Simulation summary

LaZrCo2Sn2 (space group P-3m1); MACE-MPA-0 (machine-learned potential); C44 72.92 GPa; Poisson's ratio (Voigt–Reuss–Hill average) 0.257; longitudinal acoustic velocity (polycrystalline average) 5.003 km/s; S-wave velocity of the polycrystalline material 2.861 km/s; Debye temperature from elastic wave velocities 341.0 K
rhombohedral LaScS2 (space group R-3m), same cell size and shape as LaYS2; r²SCAN (remark: without LO-TO splitting); top zone-centre optical mode 253 cm^-1
rutile-type ZrO2, at a pressure of 6 GPa; HSEsol; atomic volume 12 Å3/atom; vs expt.: ZrO2 (P21/c) at ambient pressure: volume = 11.73 Å³/atom (298 K, diffraction)
orthorhombic InVO4, -1.5% (100) biaxial strain; DD-r²SCANH; theoretical band gap 5.8 eV
trigonal SrPbS2O8 (space group P-3m1); PBEsol+D3(BJ) (remark: doubtful: it includes the strain energy of another functional's geometry); formation energy per atom -1.9 eV per atom
orthorhombic Sc4As3S (space group Cmmm), same cell size and shape as Sc4As3Se; PBEsol (remark: without LO-TO splitting); top zone-centre optical mode 275 cm^-1
orthorhombic HfTaCoNi (space group Amm2); HSE06 (remark: without LO-TO splitting); top zone-centre optical mode 249 cm^-1
trigonal Mn5Hg3S8 (space group P3m1); WC (remark: not the ground state); theoretical band gap 0.0 eV
tetragonal Na2Fe2OSe2 (space group I4/mmm); PBEsol; net magnetic moment μ 1.1 Bohr magnetons per atom
monoclinic Zr3TeS3Se2 (space group Cm); rVV10; density of states within about 0.4 eV of the Fermi energy 0.205 states/eV per atom; isotropic shear modulus μ (Hill approximation) 19.43 GPa; Young's modulus (Voigt–Reuss–Hill average) 48.24 GPa; highest Gamma-point phonon wavenumber of the calculated cell 296.6 cm^-1; alloy formation enthalpy from the Cm parent compounds Zr3S4Se2 and Zr3Te4Se2 11.12 meV atom⁻¹; Poisson's ratio (Voigt–Reuss–Hill average) 0.241
orthorhombic TiPdAu2 (space group Pmmn); HSE06 (remark: doubtful: it includes the strain energy of another functional's geometry); formation energy per atom -0.5 eV per atom
tetragonal TaMo4 (space group I4/m), +1.2% (001) biaxial strain; PBEsol; atomic volume 16 Å3/atom